First-principles data

According to SevenNet-0 (machine-learned potential), a neutral hydrogen interstitial (H_{i}) in GeHfO8Sn2 (space group Cmm2, #35) (24-atom simulation cell, with respect to the elemental phases) has an E_form of 0.54 eV. At the GGA-PBE level, a thin (111)-oriented layer of Cu (about 10 Å thick, with iridium in place of the outermost copper) shows a mean nearest-neighbour distance of 2.559 Å, a vertical height h between the lowest and highest atoms of 8.688 Å and a minimum distance d_min from a substitution site to any atom in the rest of the slab of 2.676 Å. At the GGA-PBE level, a thin (110)-oriented layer of In2SeTe (roughly 9 Å in thickness, a {100} face of the cubic parent, outermost indium substituted with scandium) (remark: doubtful: the k-mesh, or the interpolation on it, may be too coarse) shows a work function Φ of 3.96 eV. According to GGA-PBE, the (110) CoNiPt2 surface (space group Pmmm, #47) (film 8.7 angstroms in thickness) has a mean nearest-neighbour distance of 2.591 Å, a film thickness t from the outermost nuclear positions of 6.538 Å and a smallest interatomic separation of 2.536 Å. At the PBE+D3 level, a thin (10-10)-oriented layer of InSb (about 12 Å thick, with phosphorus in place of the outermost antimony) shows an E_vac − E_CBM of 4.48 eV. According to DFT-LDA, a neutral silicon-on-carbon antisite defect (Si_{C}) (next to 1 Nb and 3 Si) in C2NbSi (space group P63mc, #186) (cell size N_atoms = 32) has a near-Fermi-level density of states (DOS, window half-width ≈ 0.4 eV) of 0.370 states/eV per atom. According to MACE-MPA-0 (machine-learned potential), the (010) O4PtRh surface (space group Cmmm, #65) (film 12.9 angstroms in thickness) has a surface energy σ of 0.71 J/m2. According to rev-vdW-DF2, the (001) Pd3Ti2 surface (space group Cmcm, #63) (film 6.9 angstroms in thickness) has a near-Fermi-level density of states (DOS, window half-width ≈ 0.2 eV) of 1.034 states/eV per atom. According to DFT-LDA, the (100) C54 Si2Ti surface (space group Fddd, #70) (film 4.8 angstroms in thickness) has a work function Φ of 4.06 eV. Experimentally, Si2Ti (Fddd) has a work function of 3.95 eV. According to GGA-PBE, Sn substituting for P (5-fold site) in γ-P3N5 (space group Imm2) (1 in 12) has an a of 2.696 Å, a b of 13.15 Å, a lattice parameter c of 4.607 Å, an average distance from the dopant site to its 5 nearest neighbors of 2.029 Å and a per-atom volume change ΔV/V_0 of 5.900 %. At the MACE-MPA-0 (machine-learned potential) level, a boron substitutional on silicon (B_{Si}) (site 2 of 3) in Ge5Si3Sn2 (space group Cm, #8) (substitution level 1/9) shows a ΔE_sub of 1.29 eV. According to GGA-PBEsol, the (100) As5Ga3In2 surface (space group C2, #5) (film 13.8 angstroms in thickness) has a mean nearest-neighbour distance of 2.520 Å, a film thickness t from the outermost nuclear positions of 12.44 Å and a smallest interatomic separation of 2.434 Å. At the DFT-LDA level, CdH2O2 (space group P-3m1, #164) shows a cell volume per atom of 9.1 Å³ per atom. Experimentally, CdH2O2 (Cm) has a volume of 9.85 Å³/atom (diffraction). At the DFT-LDA level, a tin substitutional on indium (Sn_{In}) (site 3 of 3) in Al3AsIn3Sb5 (space group Pmm2, #25) (substitution level 1/6) shows a calculated energy separation between the highest filled and lowest empty states of 0.000 eV. At the r²SCAN level, the (11-20) Al6CoCu2Ni surface (space group P3m1, #156) (film 4.0 angstroms in thickness) shows a work function Φ of 4.59 eV. At the GGA-PBE level, a sulfur substitutional on chlorine (S_{Cl}) (site 2 of 2) in BrCl3Li4 (space group Cmmm, #65) (substitution level 1/12) shows a cell spin magnetic moment of 1 μB and a largest single-site spin moment (m_max) of 0.381 μB. According to GGA-PBEsol, the (010) FeNbO4 surface (space group Cmmm, #65) (film 6.7 angstroms in thickness) (remark: not the ground state) has a net magnetization of 0.82 μB per atom. According to rSCAN, alpha-Zr has a near-Fermi-level density of states (DOS, window half-width ≈ 0.4 eV) of 0.953 states/eV per atom. At the r²SCAN level, α-Ti (space group P63/mmc, #194) shows a cell volume per atom of 17.3 Å³ per atom. As measured, it has a volume of 17.66 Å³/atom (diffraction). According to GGA-PBE, a thin (11-20)-oriented layer of BiTe2Tl (film thickness ~11 Å) (remark: doubtful) has a work function Φ of 4.14 eV. According to DFT-LDA, a barium substitutional on potassium (Ba_{K}) in perovskite F3KNi (space group Pm-3m, #221) (with 25% barium) (remark: doubtful: the cells may be in different spin or electronic states, so their differences needn't come from the stated change) has a cell spin magnetic moment of 7 μB. According to SevenNet-0 (machine-learned potential), the (100) tetragonal rutile O2Sn surface (film 4.8 angstroms in thickness) has a surface energy σ of 1.03 J/m2. At the r²SCAN level, a neutral Ti vacancy in ZrTiH4 (space group C2/m) (24-atom cell) (remark: doubtful: the average over energy may be far from the value at the Fermi level itself, and can even change the other way) shows a near-Fermi-level density of states (DOS, window half-width ≈ 0.4 eV) of 0.278 states/eV per atom. According to GGA-PBEsol, the (100) Mo3Nb2 surface (space group C2/m, #12) (film 6.5 angstroms in thickness) has a work function Φ of 4.13 eV. At the GGA-PBEsol level, the (001) AgTa surface (space group P4/nmm, #129) (film 12.1 angstroms in thickness) shows a calculated band-gap energy of 0.00 eV. According to PBE0, the (11-20) AlGa4Sb5 surface (space group R3m, #160) (film 6.5 angstroms in thickness) (remark: doubtful: the step to a band edge, which was taken from another method's bands, may not hold here) has a calculated E_g (direct) of 1.441 eV. As measured, Al0.2Ga0.8Sb (alloy, F-43m) has a band gap of 0.94 eV (300 K, cast ingot, p-type 8.6e17 to 2.8e18 cm-3, optical). At the optB88-vdW level, a 2D form of Hf3S2Se4Te2Zr (remark: doubtful: it includes the strain energy of another functional's geometry) shows a ΔE_f of -1.28 eV atom⁻¹. According to DFT-LDA, Na2InAgH4O4 (space group I-42m) (remark: doubtful: it relaxed to a cell whose proportions differ from the given one's by over 8%) has a ΔE_f of -1.15 eV atom⁻¹. At the GGA-PBEsol level, a neutral Sc vacancy (site 3 of 3) in Y2Sc5N7 (space group R-3m) (42-atom cell) shows a mean outward NN displacement Δr around the defect of 0.167 Å and a greatest distance moved by any host atom of 0.169 Å. At the GGA-PBEsol level, the (100) PdPtSn8 surface (space group C222, #21) (film 12.9 angstroms in thickness) shows a work function Φ of 4.26 eV. At the GGA-PBEsol level, the (10-10) surface of wurtzite GaP (space group P63mc) (13.3 Å film) shows a surface energy σ of 0.75 J/m2. When GaP (zinc-blende, F-43m) is measured, the surface energy is 1.9 J/m² ((110) face). According to r2SCAN+D3(BJ), a 2D form of monoclinic InSe (space group C2/m, #12) (2 layers thick) has a mean nearest-neighbour distance of 2.659 Å, a vertical height h between the lowest and highest atoms of 8.119 Å and an average spacing between neighboring layers of 4.843 Å.